[BEEF-vdW] NaAc2FeS6 (Fm-3m): volume = 21.9 Å³/atom
[LDA] trigonal barium silicide, -3% [11̄00] uniaxial strain: volume = 23.8 Å³/atom; vs measured: unstrained BaSi2 (P-3m1): volume 25.20 Å³/atom (diffraction)
[r2SCAN] Cu₂Au₂In₃Sn (Pmm2): volume = 19.6 Å³/atom
[vdW-DF3-opt1] spinel ZnGa2O4 (Fd-3m), +1.6% uniaxial strain along [001]: volume = 10.5 Å³/atom
[TM] Sc3Pd2GaSn3 (P-6): volume = 19.7 Å³/atom
[PBEsol] AgInPb₅ (P4/mmm): volume = 29.0 Å³/atom
[MACE-MPA-0 (machine-learned potential)] CoAl2Si2 (C2/m): volume = 14.0 Å³/atom
[r2SCAN] Ti₄NbN₄ (I4/m): volume = 10.7 Å³/atom
[PET-MAD-S 1.6 (machine-learned potential)] B₂AsSb (R3m): volume = 15.9 Å³/atom
[SevenNet-0 (machine-learned potential)] Zr₂InN MAX phase: volume = 17.8 Å³/atom
[PBEsol] TiV₂C₂ (Immm): volume = 10.8 Å³/atom
[optB88-vdW] C₅H₃Cl₂N (Fmm2): volume = 13.2 Å³/atom
[r2SCAN] ordered Hf₀.₅Zr₀.₅O₂ (Pmmn): volume = 11.1 Å³/atom
[rev-vdW-DF2] P (elemental phosphorus) (I4/mmm): volume = 15.5 Å³/atom; vs measured: P (Cmce): volume 19.03 Å³/atom (293 K, diffraction)
[SOGGA] CrB-type tantalum monoboride, biaxial ε∥ = +0.5%, (001) plane: volume = 11.1 Å³/atom; vs measured: unstrained TaB (Cmcm): volume 11.21 Å³/atom (diffraction)
[r2SCAN] LiMnSbO (Pmma): volume = 16.6 Å³/atom